compound & space group & system & theory & remark & result & expt. \\
\hline
CaF2 & Pnma & - & DFT-PBEsol & - & density ρ 3.538 g cm⁻³; average nearest-neighbour interatomic distance 2.303 Å; a-axis length 5.908 Å; b lattice parameter 3.564 Å; unit-cell edge length c 6.959 Å; mean Ca-site bond distance (CN = 7) 2.337 Å & a = 6.018, b = 3.614, c = 7.023 Å (single crystal, single-crystal X-ray diffraction, on the paper's own axes); CaF2 (cubic, Fm-3m): density 3.18 g/cm³ (293 K) \\
Cu2O & Pn-3m & +3% uniaxial deformation along [111], cell otherwise fixed & PET-OMat-S (machine-learned potential) & - & softest optical mode frequency at q = 0 (negative if unstable) 57.45 1/cm & - \\
VCuCl2F & C2/m & at 1.5 GPa & DFT (r2SCAN) & doubtful & calculated energy gap 1.29 eV & - \\
WMo2 & P-3m1 & - & DFT (LDA) & - & density of states within about 0.2 eV of the Fermi energy 0.571 states/eV per atom; mean Fermi speed 7.621 10⁵ m/s & - \\
Y3In2Ga3 & P-6m2 & - & DFT (LDA) & - & E_form -0.33 eV/atom & - \\
BaLaMn2Sb4 & I4mm & +1.2% (110) biaxial strain & SevenNet-0 (machine-learned potential) & - & cell volume per atom 29.3 Å3/atom & - \\
PdTe2 & - & ultrathin sheet & LDA+SOC & - & calculated energy gap 1.21 eV & - \\
ZrTa6C7 & R-3m & - & PET-OMat-S (machine-learned potential) & - & bulk modulus B0 295 GPa & - \\
CuAgAl2Se4 & I-4 & -2% (001) biaxial strain & PBE0 & - & calculated lowest direct band-gap energy E_dir 2.933 eV & - \\
Bi3SbTe6 & - & ultrathin sheet & hybrid DFT (HSE06) & - & electron affinity χ 4.22 eV & - \\
SnHfO4 & Cmmm & same cell size and shape as SnGeO4 & DFT-PBE & - & ε(0) 15.8 & - \\
MgZr4O8 & R-3m & - & DFT-PBEsol & - & density ρ 4.810 g cm⁻³; average nearest-neighbour interatomic distance 2.132 Å; a-axis length 6.433 Å; unit-cell edge length c 14.95 Å; mean Zr-site bond distance (CN = 6) 2.143 Å & - \\
ordered ZnS0.75Se0.25 & Pm & under uniaxial strain of -0.75% in the [001] direction & mBJ & - & directional harmonic mean hole mass ⟨1/mh*⟩⁻¹ 0.608 mₑ & - \\
IrRhAl2 & P4/mmm & +1% biaxial strain in the (001) plane & DFT (r2SCAN) & - & density of states within about 0.2 eV of the Fermi energy 0.264 states/eV per atom; mean Fermi speed 4.523 10⁵ m/s; strain-induced change in total energy 3.351 meV per atom; mean biaxial stress (tension positive) 4.036 GPa & - \\
Cr3MnSi4 & R3 & +1.6% biaxial strain in the (0001) plane, other dimensions held & MACE-MPA-0 (machine-learned potential) & - & strain-induced change in total energy 8.705 meV per atom; mean biaxial stress (tension positive) 6.820 GPa & - \\
KLiNb2O6 & R3 & - & DFT (r2SCAN) & doubtful: it includes the strain energy of another functional's geometry & E_form -2.78 eV/atom & - \\
ZrTaSnSe6 & P3m1 & - & r2SCAN+D3(BJ) & - & E_form -0.94 eV/atom & - \\
lonsdaleite (C) & P63/mmc & +1% (0001) biaxial strain & SCC-DFTB (tight binding) & - & conduction-band effective mass 0.51 mₑ & unstrained C (diamond, Fd-3m): electron mass 0.386 m_e (single crystal, conductivity, time-resolved cyclotron resonance) \\
AuIn2Sb2 & P-1 & +1.5% (001) biaxial strain, out-of-plane dimension fixed & DFT-PBEsol & - & average nearest-neighbour interatomic distance 2.870 Å; min. In–1NN distance 2.883 Å; longest In–neighbour distance in the first coordination sphere 3.701 Å & - \\
IrCoAl4 & P4/mmm & - & DFT (LDA) & without LO-TO splitting & highest-frequency Γ mode without LO–TO splitting 432 1/cm & - \\
3R-MoS2 & R3m & pressurized to 2 GPa & DFT (LDA) & - & calculated energy gap 0.54 eV & - \\
GeC & - & ultrathin sheet & DFT-PBEsol & - & ionisation energy 4.93 eV & - \\
GeBi2Sb2Te7 & P-3m1 & - & LDA (VWN) & doubtful: the gap is so narrow that the bands may be inverted & conduction-band effective mass 0.10 mₑ & - \\
Pd5NiGe3 & Amm2 & -2.4% (001) biaxial strain, out-of-plane dimension fixed & BLYP & - & density of states within about 0.2 eV of the Fermi energy 0.226 states/eV per atom & - \\